Calculated properties

DFT-PBEsol gives RuCo2NiSi8 in C2/m (+1% biaxial strain in the (010) plane, other dimensions held) (remark: doubtful: the average over energy may be far from the value at the Fermi level itself, and can even change the other way) a N(E) within ~0.4 eV of E<sub>F</sub> of 0.386 states/eV per atom.
GLLB-SC predicts that monoclinic TiGeN<sub>2</sub>O in #9 (shear strain of +0.75% between the [001] and [100] directions) (remark: doubtful) has an effective mass of electrons of 2.34 m_e.
When unstrained YPO4 (I41/amd) is measured, the optical gap is 8.55 eV (powder, 7 K, exciton peak in VUV luminescence excitation spectrum). LAK predicts that tetragonal yttrium(III) phosphate in #141 (with the lattice vectors of ScPO<sub>4</sub>) has a computed direct band gap of 7.782 eV.
DFT-PBE gives monoclinic SnGeSb<sub>4</sub>Te<sub>8</sub> in #12 ((100)-plane biaxial strain: -1.6%) a longest Te bond length in the first coordination shell of 3.355 Å and a relative change in the (100) interplanar spacing of 1.701 %.
CHGNet 0.3.0 (machine-learned potential) gives tetragonal ScTaPd<sub>6</sub> in #123 (uniaxial strain ε = +4.5% along [001]) an E<sub>strained</sub> − E<sub>unstrained</sub> of 5.208 meV/atom and a σ (uniaxial, tension positive) of 2.407 GPa.
DFT-r2SCAN predicts that icosahedral boron arsenide (B<sub>6</sub>As) has a heat of formation of -0.21 eV per atom.
SevenNet-l3i5 (machine-learned potential) predicts that MgCdZnO3 in Cm (+3% biaxial strain in the (001) plane, other dimensions held) has an E<sub>strained</sub> − E<sub>unstrained</sub> of 16.82 meV/atom and a mean biaxial stress (tension positive) of 6.149 GPa.
Stillinger-Weber (force field) predicts that a freestanding sheet of MoSeTe (uniaxial strain of -0.75% in the sheet plane, transverse to the shortest primitive vector) (remark: without LO-TO splitting) has a highest-frequency Γ mode without LO–TO splitting of 379 cm-1.
DFT-r2SCAN gives monoclinic Ag<sub>3</sub>CuAu<sub>2</sub>Sn<sub>2</sub> in #6 a heat of formation of 0.00 eV per atom.
When CoFe (Pm-3m) is measured, the volume is 11.66 Å³/atom (diffraction). DFT (LDA) gives B2 CoFe a cell volume per atom of 10.6 Å3/atom.
HSE06@PBE predicts that Zn2AsI in R3m (+2% biaxial strain in the (0001) plane) has a computed E<sub>g</sub> of 1.13 eV.
HSE06@PBE gives Ga8Te3Se3S2 in Pm (+2.25% shear strain between [100] and [010]) a computed E<sub>g</sub> of 1.13 eV.
PBE0@PBE gives tetragonal InGa<sub>2</sub>N<sub>3</sub> in #119 (uniaxial strain ε = -2% along [001]) a computed direct band gap of 2.485 eV.
DFT-r2SCAN gives HfSi4CGe4 in R3m a heat of formation of 0.36 eV per atom.
DFT (LDA) predicts that rock-salt InN in Fm-3m has a N(E) within ~0.2 eV of E<sub>F</sub> of 0.036 states/eV per atom.
HSE06@PBE gives rhombohedral Li<sub>2</sub>TaNbO<sub>6</sub> in #148 a computed E<sub>g</sub> of 4.82 eV.